Computed values

Formula; Symmetry; Case; Theory; Result; experiment
LiInPCl; No. 160; -; PBE+D3; volume per atom 24.2 A^3/atom; -
fct FePt; -; +1.5% biaxial strain in the (001) plane, other dimensions held; LDA (VWN); total magnetic moment per atom 1.61 μ_B/atom; unstrained FePt (P4/mmm): net moment 1.7 μB/atom
HgSiNP; P3m1; +1.5% uniaxial strain along [11-20], other dimensions held; HSE06+D3(BJ); theoretical Eg 0.88 eV; -
GeInSbS4; No. 119; -; DFT-PBE; "lattice constant a 5.455 angstrom; lattice parameter c 10.72 angstrom; ρ 4.556 g/cm³; mean nearest-neighbor separation 2.666 angstrom"; -
MnFe2Ni9; No. 164; -1.5% biaxial strain in the (0001) plane; WC; total magnetic moment per atom 1.17 μ_B/atom; -
ordered W0.5Mo0.5O3; No. 38; -; DFT-PBE; "lattice constant a 7.449 angstrom; unit-cell edge length b 5.560 angstrom; lattice parameter c 5.598 angstrom; ρ 5.383 g/cm³; mean nearest-neighbor separation 1.799 angstrom; distance from oxygen to the closest atom in its first coordination shell 1.740 angstrom"; -
InBAsSb; No. 160; -; PET-OMat-S (machine-learned potential); lowest optical phonon frequency at Γ (imaginary shown as negative) 24.52 cm-1; -
MnCd2S3; No. 119; -; optB86b-vdW; total magnetic moment per atom 0.00 μ_B/atom; -
Fe2Co2N; No. 123; -3.6% biaxial strain in the (001) plane; PET-OMat-S (machine-learned potential); "E(ε) − E(0) 30.30 meV per atom; average in-plane stress (σxx + σyy)/2 (tensile > 0) -12.89 GPa"; -
InNbC2; No. 186; +2.4% biaxial strain in the (11-20) plane; RPBE; harmonic mean of the directional hole effective masses 1.738 mₑ; -
FeCl2; -; two-dimensional structure, on the lattice of MgCl2; DFT-PBE; total magnetic moment per atom 1.33 μ_B/atom; -
Pd8In3Bi; No. 187; on the lattice of Ni8In3Bi; DFT-PBE; DOS near EF (about ±0.4 eV) 0.358 states/eV per atom; -
Ti3Nb2VN6; Amm2; +3% biaxial strain in the (001) plane, other dimensions held; DFT (r2SCAN); "mean nearest-neighbor separation 2.148 angstrom; distance from vanadium to the closest atom in its first coordination shell 2.122 angstrom; d_max from V to its first coordination shell 2.168 angstrom"; -
Cd3Be3SSe5; P3m1; -; DFT-PBE; lowest optical phonon frequency at Γ (imaginary shown as negative) 23.14 cm-1; -
ZrSiO4; No. 216; -; DFT-PBE; bulk modulus B 102 GPa; ZrSiO4 (zircon, I41/amd): bulk modulus 227 GPa (single crystal, linear P-V fit, static compression XRD)
cubic CsPbCl3; -; -; DFT (r2SCAN); volume per atom 36.6 A^3/atom; volume 35.22 Å³/atom (diffraction)